When La2Fe2Co15 (space group R-3m) is calculated with r2SCAN meta-GGA, the enthalpy of formation is -0.01 eV/atom.
We ran r2SCAN meta-GGA on Mg2Ni7 (space group C2/m) and found that its enthalpy of formation is -0.06 eV/atom.
We ran r2SCAN meta-GGA on SrPd2In (space group Pnma) and found that its enthalpy of formation is -0.67 eV/atom.
We ran r²SCAN+rVV10 on Ca2Si5N8 (space group Cc) and found that its enthalpy of formation is -1.47 eV/atom.
When Ni5Pd12Zn (space group Cmmm) is calculated with r2SCAN meta-GGA, the enthalpy of formation is -0.09 eV/atom.
When BaEr2CoO5 (space group Immm) is calculated with r²SCAN+U, the enthalpy of formation is -3.19 eV/atom.
When Ba2YO4 (space group I4/mmm) is calculated with r2SCAN meta-GGA, the enthalpy of formation is -2.92 eV/atom.
We ran r2SCAN meta-GGA on Ba2LaRuO6 (space group C2/m) and found that its enthalpy of formation is -2.67 eV/atom.
We ran HSE06 hybrid DFT on AgIBr4 (space group C2/c) and found that its enthalpy of formation is -0.19 eV/atom.
We ran r2SCAN meta-GGA on Mn2Fe3Ga3 (space group C2/m) and found that its enthalpy of formation is -0.11 eV/atom.
We ran r2SCAN meta-GGA on Li2NbH6 (space group P-62m) and found that its enthalpy of formation is -0.29 eV/atom.
When LiMo2(PO4)3 (space group C2) is calculated with r²SCAN+U, the enthalpy of formation is -2.37 eV/atom.
When Mg2Zn3Sn6 (space group Cmcm) is calculated with r2SCAN meta-GGA, the enthalpy of formation is 0.09 eV/atom.
When ErFeIr (space group Imma) is calculated with r2SCAN meta-GGA, the enthalpy of formation is -0.67 eV/atom.
When Pt3Pb2Se2 (space group R-3m) (spin-restricted) is calculated with r²SCAN+rVV10, the enthalpy of formation is -0.33 eV/atom.
We ran r2SCAN meta-GGA on CaAlSiO4(OH) (space group P2_12_12_1) and found that its enthalpy of formation is -2.94 eV/atom.
When KEr2CuSe4 (space group Cmcm) is calculated with r2SCAN meta-GGA, the enthalpy of formation is -1.75 eV/atom.
We ran DFT-LDA on rock-salt ScS (space group Fm-3m) and found that its enthalpy of formation is -2.10 eV/atom. Experimentally, it has a formation enthalpy of -413 kJ/mol, or -2.14 eV/atom (powder, 298 K, mass-loss Knudsen effusion).
We ran r2SCAN meta-GGA on kyanite (Al2SiO5) (space group P-1) and found that its enthalpy of formation is -3.21 eV/atom. When it is measured, the formation enthalpy is -2594.2 kJ/mol (kyanite, 298 K, assessed for consistency with phase equilibria).
When Sr2MnZrO6 (space group Fm-3m) is calculated with r²SCAN+U, the enthalpy of formation is -3.12 eV/atom.
When SrInAl (space group C2/m) is calculated with r2SCAN meta-GGA, the enthalpy of formation is -0.45 eV/atom.
We ran r2SCAN meta-GGA on Pt7InSi2 (space group I4/mmm) and found that its enthalpy of formation is -0.66 eV/atom.
We ran r2SCAN meta-GGA on IrGe (space group Pnma) and found that its enthalpy of formation is -0.34 eV/atom. Experiment gives it a formation enthalpy of -66.2 kJ/mol (by direct synthesis calorimetry).
When Na3Ag3Bi2 (space group R-3m) is calculated with r²SCAN+rVV10, the enthalpy of formation is -0.23 eV/atom.
When CoAl2F9 (space group P-3m1) is calculated with HSE06 hybrid DFT, the enthalpy of formation is -3.22 eV/atom.
When NiAs-type NiBi is calculated with r2SCAN meta-GGA, the enthalpy of formation is 0.02 eV/atom. As measured, it has a formation enthalpy of -7.8 kJ/mol.
When Ti5AlSb2 (space group I4/mcm) is calculated with r2SCAN meta-GGA, the enthalpy of formation is -0.57 eV/atom.
When AlTeI (space group P2_1/c) is calculated with r2SCAN meta-GGA, the enthalpy of formation is -0.68 eV/atom.
We ran r2SCAN meta-GGA on YNb2Fe9 (space group R-3m) and found that its enthalpy of formation is -0.01 eV/atom.
We ran r2SCAN meta-GGA on Bi2Ga4O9 (space group Pbam) and found that its enthalpy of formation is -1.84 eV/atom.
When Ba3MnN3 (space group P63/m) is calculated with r2SCAN meta-GGA, the enthalpy of formation is -0.82 eV/atom.
We ran r2SCAN meta-GGA on YBi(PO4)2 (space group I-4m2) and found that its enthalpy of formation is -2.67 eV/atom.